WSSe, sheet, +1.5% uniaxial strain along a shortest lattice vector by DFT (r2SCAN) (remark: doubtful) → valence band maximum below the vacuum level 5.28 eV
ordered Ga₀.₅Al₀.₅N [P3m1, #156], +3% biaxial strain in the (0001) plane by PET-MAD-S 1.6 (machine-learned potential) → lowest optical phonon frequency at Γ (imaginary shown as negative) 196.9 1/cm
Hf4ZrN5 [I4/m], +0.8% biaxial strain in the (001) plane by DFT (r2SCAN) → lattice parameter along the a axis 7.214 Å, lattice parameter c 4.515 Å, D_calc 12.37 g/cm3, average distance from each atom to its closest neighbor 2.250 Å, shortest N–neighbor distance in the first coordination shell 2.249 Å, distance from N to its farthest first-shell neighbor 2.331 Å
cubic Ag₂O by SevenNet-l3i5 (machine-learned potential) → second-order elastic constant C11 70.72 GPa, second-order elastic constant C12 72.64 GPa, second-order elastic constant C44 1.12 GPa
ordered Hg₀.₈Zn₀.₂S [I4̄m2, #119] by PET-MAD-S 1.6 (machine-learned potential) → second-order elastic constant C44 25.20 GPa
GeVCSn [R3m, #160] by rev-vdW-DF2 → N(E) within ~0.2 eV of EF 0.584 states/eV per atom, mean magnitude of the group velocity on the Fermi surface 5.168 10⁵ m/s
B1 RbF by DFT (PBEsol) (remark: doubtful) → harmonic mean of the directional hole effective masses 3.189 m₀
Cr3Si-type Nb₃Pt by DFT (PBEsol) → mean atomic volume 16.8 Å3/atom; vs experiment: volume = 17.13 Å³/atom (diffraction)
ordered Ga₀.₆Al₀.₄P₀.₂As₀.₈ [R3m, #160] by MACE-MPA-0+D3(BJ) (machine-learned potential) (remark: without LO-TO splitting) → ω_max(Γ) 359 1/cm
ordered ZnIn₀.₅Ga₀.₅AlO₄ [Pm, #6] by DFT (PBE) (remark: doubtful) → harmonic mean of the directional hole effective masses 1.843 m₀
ordered Sc₁.₅Al₀.₅BN₃ [Cm, #8] by DFT (PBE) → lattice parameter along the a axis 14.23 Å, b-axis length 2.931 Å, lattice parameter c 8.276 Å, D_calc 2.921 g/cm3, average distance from each atom to its closest neighbor 1.718 Å, conventional unit cell angle β 118.2 °
LuNbO₄ (lutetium niobium oxide) [P2/c, #13], +1.5% biaxial strain in the (001) plane by DFT (r2SCAN) → energy relative to the unstrained structure 4.069 meV atom⁻¹, half-trace of the in-plane stress tensor (compression negative) 3.983 GPa
HfWO₅ (hafnium tungsten oxide) [I4mm, #107] by PET-OMAD-S+D3(BJ) (machine-learned potential) (remark: without LO-TO splitting) → ω_max(Γ) 1031 1/cm
Y2PdInSn4 [P4/mmm], +3% uniaxial strain along [110], other dimensions held by PET-OMat-S (machine-learned potential) → energy relative to the unstrained structure 6.076 meV atom⁻¹, uniaxial stress (tension positive) 2.576 GPa
LaLuO₃ (lanthanum lutetium oxide) [P3m1, #156], +2% uniaxial strain along [0001], other dimensions held by DFT (PBEsol) → computed smallest valence-to-conduction band gap at the same k-point 4.320 eV; vs experiment: LaLuO3 (Pnma): optical gap = 5.6 eV (at an unstated temperature, on a single crystal)
TiReS₂Te₂ [P3m1, #156] by r²SCAN+D3(BJ) → N(E) within ~0.2 eV of EF 0.644 states/eV per atom
HfNbGe₄ (hafnium niobium germanide) [F222, #22] by DFT (PBE) → lattice parameter along the a axis 5.163 Å, b-axis length 8.832 Å, lattice parameter c 9.039 Å, D_calc 9.056 g/cm3, average distance from each atom to its closest neighbor 2.693 Å, shortest Ge–neighbor distance in the first coordination shell 2.681 Å
ordered Hf₀.₅Zr₀.₅O₂ [Cmmm, #65], -2% biaxial strain in the (001) plane by SevenNet-l3i5 (machine-learned potential) → mean atomic volume 12.7 Å3/atom
ordered Zn₀.₇₅Cd₀.₂₅F₂ [Pm3̄m, #221] by DFT (PBE) → static dielectric constant 16.9
Ba₂HfO₄ (barium hafnium oxide) [I4/mmm, #139], at 4 GPa by DFT (PBE) (remark: doubtful) → shortest Ba–neighbor distance in the first coordination shell 2.634 Å
intermetallic AuPd₄In₃ [P6̄m2, #187] by DFT (PBEsol) → mean atomic volume 18.1 Å3/atom
tetragonal BaTiO₃, +1.6% uniaxial strain along [001] by DFT (PBE) → energy relative to the unstrained structure 0.352 meV atom⁻¹, uniaxial stress (tension positive) 0.699 GPa
PtNi₃SiGe₃ [Pm, #6], +1.6% biaxial strain in the (001) plane by DFT (PBEsol) → lattice parameter along the a axis 5.446 Å, b-axis length 3.531 Å, lattice parameter c 5.740 Å, D_calc 9.283 g/cm3, average distance from each atom to its closest neighbor 2.362 Å, shortest Ni–neighbor distance in the first coordination shell 2.323 Å
Hf₃Si₄N₇ [Immm, #71] by DFT (PBE) → mean atomic volume 9.9 Å3/atom